Simulation summary

1. Al4 Au1 Ru3 [Pmmm], point defect Co$_\text{Ru}$ (14-fold site), 1 out of 12: SCAN+rVV10 substitution energy 0.83 eV
2. Mg2ZnO3 [P2/m]: DFT-HSE06 volume 9.5 Å³ per atom
3. K8Na3Tl13 [R-3m], neutral K vacancy (16-fold site), 24-atom cell, from the pure elements: DFT-PBEsol formation energy 1.00 eV
4. O5 Y2 Zr1 [C2/c], neutral point defect v$_\text{Y}$, simulation box of 32 atoms: r2SCAN+D3(BJ) net spin moment of the cell 3 μB, largest spin moment on one atom 0.841 μB
5. La5 Si2 Te1 [Fmmm], neutral point defect v$_\text{La}$ (3-fold site), simulation box of 32 atoms: vdW-DF-cx density of states within about 0.4 eV of the Fermi level 1.020 states/eV per atom
6. CuTa2O6 [P-1], (100) surface, 14.6 Å film: DFT-r2SCAN (remark: not the ground state) largest spin moment on one atom 0.701 μB
7. Cu1 Ge2 Pt1 Sr1 [I$\bar{4}$m2]: PET-OMAD-S (machine-learned potential) volume 18.8 Å³ per atom
8. Br4 Cl2 Ni1 Rb2 (1 0 1) surface [I4/mmm], 11.6 Å slab: DFT-HSE06 (remark: doubtful: this k-mesh is coarse for a metal) electron affinity 5.57 eV
9. Al1 As5 B1 Ga3 (0 1 0) surface [Cm], 5.8 Å slab: DFT-HSE06 ionization potential 5.50 eV
10. AlB2-type MgB$_2$: DFT-PBEsol volume 9.5 Å³ per atom [measured: volume 9.68 Å³/atom (diffraction)]
11. Cu1 Mn1 Pt3 (0 0 1) surface [Cmcm], 7.7 Å slab: r2SCAN+rVV10 (remark: not the ground state) density of states within about 0.2 eV of the Fermi level 0.635 states/eV per atom, spin polarisation near the Fermi level 13.49 %, largest spin moment on one atom 4.354 μB
12. Cs2Zn7CdP2As4 [Fmm2]: DFT-r2SCAN formation energy -0.39 eV per atom